Simulation summary

crystal, symmetry, case, theory, result, measured
Ti2TaNbB8, Pmmm, -, PBEsol, length of lattice vector a 3.057 Å; b 5.297 Å; c-axis length 6.460 Å, -
Ti2SrBaO6, "R3m, no. 160", "Sb substituting for Ti (site 1 of 2), 1 out of 6", PBEsol, length of lattice vector a 5.607 Å; c-axis length 13.76 Å; average of the 6 shortest interatomic distances from the doping site 1.989 Å; volume change per atom 1.180 %, -
TiZrSi4, "Amm2, no. 38", "Ge substituting for Si (site 4 of 4), 1 out of 20", r²SCAN, length of lattice vector a 3.615 Å; b 3.613 Å; c-axis length 14.30 Å; average of the 10 shortest interatomic distances from the doping site 2.776 Å; volume change per atom 0.548 %, -
rock-salt TiC, Fm-3m, "Mn substituting for Ti, 1 in 16", PBEsol, length of lattice vector a 4.278 Å; average of the 6 shortest interatomic distances from the doping site 2.107 Å; volume change per atom -1.039 %, -
InAl3AsBi3, "Cm, no. 8", -, PBEsol, length of lattice vector a 14.66 Å; b 4.429 Å; c-axis length 7.689 Å; ρ 6.063 g cm⁻³; mean nearest-neighbour (NN) spacing 2.637 Å; lattice angle β of the conventional cell 100.0 deg, -
CsLaNF, R3m, "C substituting for N, 1 in 7", PBE, length of lattice vector a 3.872 Å; c-axis length 21.56 Å; average of the 3 shortest interatomic distances from the doping site 2.530 Å; volume change per atom 1.107 %, -
Zr2CS MAX phase, -, "Hf substituting for Zr, dopant: Hf, 6.25%", r²SCAN, length of lattice vector a 3.425 Å; c-axis length 12.18 Å; average of the 3 shortest interatomic distances from the doping site 2.288 Å; volume change per atom -0.256 %, -
zinc-blende AlN, -, -, PBE, length of lattice vector a 4.406 Å, "a = 4.38 Å (zincblende, 298 K)"
Li4NH, I41/a, -, r²SCAN, length of lattice vector a 4.832 Å; c-axis length 9.832 Å; ρ 1.238 g cm⁻³; mean nearest-neighbour (NN) spacing 1.940 Å; minimum nearest-neighbour distance 1.926 Å, "a = 4.886, c = 9.918 Å (tetragonal low-temperature phase, 298 K, powder XRD)"
Sn2GeSi, "R3m, no. 160", "Ga substituting for Sn (next to 1 Si and 3 Sn), 1 out of 14", PBE, length of lattice vector a 4.268 Å; c-axis length 21.69 Å; average of the 4 shortest interatomic distances from the doping site 2.573 Å; volume change per atom -2.182 %, -
InAs, "Pa-3, no. 205", "Sn substituting for In, 1 out of 16", PBEsol, length of lattice vector a 7.433 Å; average of the 4 shortest interatomic distances from the doping site 2.708 Å; volume change per atom 0.382 %, -
Pb4SeS3, "Pm-3m, no. 221", -, PBEsol, length of lattice vector a 5.957 Å, -